| crystal | space group | system | functional | remark | calculated E_gap [eV] | experimental value |
|---|---|---|---|---|---|---|
| ordered Hf0.5Zr0.5O2 | Pmmn, #59 | ε_biax = +2% in the (001) plane | DFT-PBEsol | - | 3.76 | - |
| In2Sc5N7 | C2/m, #12 | ordered C2/m structure with 38% unlike-atom pairs | DFT-PBE | - | 0.93 | - |
| Rh3Se8 | R-3, #148 | - | DFT-PBEsol | - | 0.00 | - |
| Li4ZnCd3As4 | P-43m | - | DFT-PBE | doubtful: the gap is so narrow that the bands may be crossed or inverted | 0.03 | - |
| CuLi | R-3m, #166 | - | LDA (VWN) | - | 0.00 | - |
| ordered Zr0.25Ti0.75Si | Cmc21, #36 | +3% (100) biaxial strain, out-of-plane dimension fixed | DFT-PBE | - | 0.00 | - |
| ZrTiO4 | Pc | +1.8% shear strain between [001] and [010] | vdW-DF-cx | - | 2.92 | unstrained ZrTiO4 (alloy, Pbcn): band gap 3.65 eV (diffuse reflectance at room temperature) |
| CdSrS2O8 | Amm2, #38 | - | PBE0@PBE | - | 5.77 | - |
| AlAgMo3Nb3 | Pmm2, #25 | - | rSCAN | - | 0.00 | - |
| WSSe | P-3m1 | - | DFT-HSE06 | - | 1.21 | WSSe (P3m1): optical gap 1.89 eV (film, 1 layer, 4 K, reflectance contrast and photoluminescence) |
| PdCo2Fe | P4/mmm, #123 | - | DFT (LDA) | - | 0.00 | - |
| rutile-type ZrO2 | - | ε_biax = +3.6% in the (001) plane | GW (G0W0 from PBE) | - | 4.90 | unstrained ZrO2 (phase not stated): band gap 5.8 eV |
| ordered In0.25Al0.75As | P-43m, #215 | +2.25% [001] uniaxial strain | GW (G0W0 from PBE) | - | 1.75 | - |
| ZrSSe | - | 2D form, biaxially strained in plane by -1.5% | PBEsol+SOC | - | 0.45 | - |
| Ba3O2Se | I4/mmm, #139 | lattice fixed to that of Ba3O2S | HSE06@PBE | - | 2.46 | - |
| LiKSe | P4/nmm, #129 | -0.8% [100] uniaxial strain | DFT-HSE06 | - | 3.63 | - |
| gamma′-Fe4C | - | +1.6% [110] uniaxial strain | AM05 | - | 0.00 | - |
| ordered Al0.5Ga0.5VSe4 | C2, #5 | ε_biax = -1.5% in the (001) plane | DFT-PBE | doubtful: the gap is so narrow that the bands may be crossed or inverted | 0.12 | - |
| ordered K0.4Na0.6Cl | I4/mmm, #139 | - | DFT-HSE06 | - | 6.31 | - |
| MnLiCs2F6 | Fm-3m, #225 | - | PBE+U | - | 0.00 | - |
| ordered Mg0.75Zn0.25O | Pm-3m, #221 | -1.5% [111] uniaxial strain | HSE06@PBE | - | 4.05 | - |
| cubic PbCsF3 | Pm-3m, #221 | ε_biax = +1.5% in the (001) plane | LDA (VWN) | - | 2.62 | - |
| NbZr3O8 | I4/mmm | at 3 GPa | DFT-PBEsol | - | 0.00 | - |
| Al2GaSb3 | P3m1, #156 | P = 1 GPa | DFT-PBEsol | - | 0.56 | - |